Calculated properties

Within DFT-PBE, MnCoP (space group Pnma) (biaxially strained by -0.75% in the (001) plane) is found to have a unit-cell parameter a of 5.835 Å, a b lattice parameter of 3.422 Å, a unit-cell edge length c of 6.706 Å, a volumetric mass density of 7.185 g/cm3, an avg. NN distance r$_{NN}$ of 2.259 Å and a shortest bond length from P to its first coordination sphere of 2.185 Å. In experiments on MnCoP (Pnma), a = 5.96, b = 3.49, c = 6.717 Å (diffraction, on the paper's own axes). PbGeH$_8$ (space group Amm2) was studied in DFT-PBEsol, where its unit-cell parameter a equals 4.458 Å, its b lattice parameter equals 4.100 Å, its unit-cell edge length c equals 10.58 Å, its volumetric mass density equals 4.946 g/cm3 and its avg. NN distance r$_{NN}$ equals 1.106 Å. Within DFT-PBEsol, Pb$_2$Ti$_2$P$_3$F$_3$ (space group Pmmm) (biaxially strained by -3% in the (001) plane) is found to have a unit-cell parameter a of 3.806 Å, a b lattice parameter of 4.803 Å, a unit-cell edge length c of 9.115 Å, a volumetric mass density of 6.578 g/cm3, an avg. NN distance r$_{NN}$ of 2.305 Å and a shortest bond length from Pb to its first coordination sphere of 2.863 Å. hexagonal close-packed lanthanum (biaxially strained by +0.8% in the (0001) plane) was studied in DFT-r2SCAN, where its unit-cell parameter a equals 3.854 Å, its unit-cell edge length c equals 5.977 Å, its volumetric mass density equals 6.001 g/cm3, its avg. NN distance r$_{NN}$ equals 3.726 Å, its shortest bond length from La to its first coordination sphere equals 3.726 Å and its longest La–X distance (X = first-shell neighbor) equals 3.854 Å. As measured, unstrained La (hcp, P63/mmc) has a density of 6.174 g/cm³. Within DFT-PBE, FeNiB2 (space group Amm2) (-1.5% uniaxial strain along [100]) is found to have a unit-cell parameter a of 2.951 Å, a b lattice parameter of 2.933 Å, a unit-cell edge length c of 7.375 Å, a volumetric mass density of 7.086 g/cm3, an avg. NN distance r$_{NN}$ of 1.958 Å and a shortest bond length from Fe to its first coordination sphere of 2.121 Å. Within DFT-PBE, BaYAgCuO$_5$ (space group P4mm) (biaxially strained by -1% in the (001) plane) is found to have a unit-cell parameter a of 3.935 Å, a unit-cell edge length c of 8.066 Å, a volumetric mass density of 6.350 g/cm3, an avg. NN distance r$_{NN}$ of 2.151 Å, a shortest bond length from Y to its first coordination sphere of 2.406 Å and a longest Y–X distance (X = first-shell neighbor) of 2.417 Å. Ga$_5$AlP$_6$ (space group Cm) (biaxially strained by +2% in the (001) plane) was studied in DFT-PBEsol, where its unit-cell parameter a equals 6.798 Å, its b lattice parameter equals 11.78 Å, its unit-cell edge length c equals 6.626 Å, its volumetric mass density equals 3.741 g/cm3, its avg. NN distance r$_{NN}$ equals 2.360 Å and its shortest bond length from Ga to its first coordination sphere equals 2.358 Å. Within DFT-PBE, V$_4$AlS$_8$ (space group F$\bar{4}$3m) is found to have a unit-cell parameter a of 9.714 Å, a volumetric mass density of 3.530 g/cm3 and an avg. NN distance r$_{NN}$ of 2.292 Å. Measurements on it find a = 9.688 Å (single crystal, single-crystal X-ray diffraction).